Computed values

Crystal; Space group; Functional; Remark; Mean atomic volume [Å3/atom]; measured
zinc-blende MgSe; F-43m; MACE-MPA-0 (machine-learned potential); -; 27.1; -
ordered Cs0.5Rb0.5YCdN2; P222; MACE-MPA-0 (machine-learned potential); -; 25.7; -
LiFeF4; Cmmm; DFT (PBE); not the ground state; 11.4; -
rock-salt lithium chloride; Fm-3m; rev-vdW-DF2; -; 16.8; volume 17.00 Å³/atom (diffraction)
cesium rubidium platinum sulfide CsRbPt3S4; Fmm2; DFT (PBEsol); -; 25.7; -
Yb4Se3S; Pm-3m; PET-OMat-S (machine-learned potential); -; 21.9; -
tetragonal strontium magnesium molybdate; -; AM05; -; 12.3; Sr2MgMoO6 (P-1): volume 12.29 Å³/atom (diffraction)
ordered Zr0.5Ti0.5Si; Pmn21; DFT (PBEsol); -; 15.9; -
beta-zirconium nitride chloride; -; rev-vdW-DF2; -; 17.4; volume 17.29 Å³/atom (diffraction)
Hg3ZnS3Se; Pm; DFT (PBEsol); -; 24.7; -
CoAg intermetallic; P4/mmm; EAM (force field); -; 14.3; -
lutetium scandium phosphide LuScP2; P4/mmm; DFT (PBE); -; 20.1; -
ordered PdSi0.25Ge0.75; I4mm; DFT (PBE); -; 15.7; -
palladium nickel germanide PdNiGe2; Pmn21; DFT (PBE); -; 15.2; -
KNaSbNbO6; F-43m; DFT (PBE); -; 12.7; -
niobium cobalt silicide Nb4CoSi; P4/mcc; MACE-MPA-0 (machine-learned potential); -; 16.2; -
ordered Al0.125In0.875P0.375As0.25Sb0.375; Pm; PET-OMAD-S (machine-learned potential); -; 28.6; -
BiSbS3; C2/m; PET-OMat-S+D3(BJ) (machine-learned potential); -; 24.4; -
Ca4BiSbO; I4mm; DFT (PBEsol); -; 25.3; -
titanium dioxide(B); C2/m; MACE-MPA-0 (machine-learned potential); -; 12.3; TiO2 (P42/mnm): volume 10.40 Å³/atom (diffraction)
beryllium cadmium zinc selenide BeCd2ZnSe4; Pm; DFT (PBE); -; 24.8; -
delafossite CuInO2; -; PBE+U; -; 14.5; volume 13.60 Å³/atom (diffraction)
BaSi (barium monosilicide); Cmcm; DFT (PBEsol); -; 30.4; volume 30.97 Å³/atom (diffraction)
ordered W0.5Mo0.5NbO5; P-4m2; DFT (PBEsol); -; 14.0; -